PET-OMAD-S (machine-learned potential) predicts that a sheet of ScSbSeSTe (+2% biaxial strain in its plane) has an energy relative to the unstrained cell of 5.768 meV/atom and a mean in-plane stress, positive in tension of 1.641 N/m.

PBE gives TlInSSe in R3m an elastic Debye temperature of 196.4 K.

LDA predicts that In₃PAsSb in P3m1 has a volume of 28.7 Å³ per atom.

PBE+U predicts that V2ReO6 in P42/mnm has a formation energy of -2.32 eV per atom.

PET-MAD-S 1.6 (machine-learned potential) gives CsGeClI₂ in P4/mmm a bulk modulus of 21 GPa.

PBE+U gives monoclinic iron phosphate a net magnetic moment of 0.00 μB per atom.

PBE predicts that KBa₄Sb₃O in I4/mcm (-1.5% biaxial strain in the (010) plane) has a volume of 36.4 Å³ per atom.

PET-MAD-S 1.6 (machine-learned potential) predicts that SnSi₅ in I4̄m2 has a shear modulus (Hill average) of 45.64 GPa, a Young's modulus (Hill average) of 114.4 GPa, an elastic constant C11 of 142.7 GPa, an elastic constant C12 of 33.74 GPa, an elastic constant C13 of 54.51 GPa and an elastic constant C33 of 123.4 GPa.

Measurements on SiO2 (P42/mnm) find a formation enthalpy of -874.4 kJ/mol (stishovite, 298 K). r²SCAN gives stishovite (SiO2) in P42/mnm a formation energy of -2.88 eV per atom.

When WMoS4 (alloy, P63/mmc) is measured, the band gap is 1.4 eV (photoluminescence at ambient conditions). LDA gives WMoS4 in P-3m1 a calculated band gap of 0.71 eV.

PET-OMat-S (machine-learned potential) predicts that Cs₂PbSnCl₆ in P4/mmm has an elastic constant C44 of 5.37 GPa.

PBE predicts that ordered Mg₀.₇₅Zn₀.₂₅O in C2/m (+1.5% biaxial strain in the (001) plane, other dimensions held) has a mean distance to the nearest neighbour of 2.132 Å, a shortest distance from Mg to its first shell of neighbours of 2.122 Å and a longest distance from Mg to its first shell of neighbours of 2.162 Å.

PBE predicts that ZrTaTi₆Si₈ in Pmm2 (at 12 GPa) has a density of states within about 0.4 eV of the Fermi level of 0.544 states/eV per atom.

r2SCAN+D3(BJ)-ATM predicts that CdSn₂O₃ in C2/m (+2.4% uniaxial strain along [010], other dimensions held) has a hole mass (harmonic mean over directions) of 1.442 m_e, an energy relative to the unstrained cell of 5.255 meV/atom and a uniaxial stress, positive in tension of 3.938 GPa.

PBEsol gives In₂GaBTe₆ in P6̄m2 a density of states within about 0.2 eV of the Fermi level of 0.406 states/eV per atom.

LDA gives GeSi₂N₄ in Cc (+1% uniaxial strain along [010], other dimensions held) a calculated smallest direct gap of 3.260 eV.

In experiments on Ga2AlN3 (alloy, P63mc), the band gap is 4.09 eV (film, photoluminescence peak). GW (G₀W₀@PBE) predicts that Ga₂AlN₃ in P3m1 has a calculated band gap of 3.63 eV.

PBEsol gives CuInCl4 in Cmmm (at 6 GPa) a volume of 20.0 Å³ per atom.

Stillinger-Weber (force field) predicts that ordered HgS₀.₅Se₀.₅ in P3m1 has a bulk modulus of 59 GPa.

PET-MAD-S 1.6 (machine-learned potential) gives TaWMo₄P₆ in Pmm2 (+1.6% biaxial strain in the (010) plane) a volume of 15.0 Å³ per atom.

HSE06 predicts that KLaZr2O6 in I-42m has a calculated smallest direct gap of 5.261 eV.

LDA predicts that 2H-SnS2 in P-3m1 (-1.6% biaxial strain in the (0001) plane) has a volume of 21.1 Å³ per atom.

Measurements on Sc2O3 (Ia-3) find a band gap of 6.0 eV (cubic). PBE0 gives cubic scandium oxide a calculated band gap of 6.41 eV.

HSE06@PBE gives YGaN₂ in I4₁/amd (on the lattice of YInN2) a calculated smallest direct gap of 1.510 eV.